{"formula": "Ge4SSe3", "sg": "Pm", "xc": "HSEsol", "calculated largest energy gap near the Fermi level [eV]": 1.402, "calculated energy gap between occupied and unoccupied states [eV]": 1.402, "measured": "GeS0.25Se0.75 (alloy, Pnma): band gap 1.27 eV (nanostructure, diffuse reflectance)"}
{"formula": "Sr2VN3", "sg": "C2/c", "case": "Ta substituting for V, 1 in 4", "xc": "r2SCAN+D3(BJ)-ATM", "remark": "doubtful: it includes the strain energy of another functional's geometry", "substitution energy E_sub [eV]": 0.16}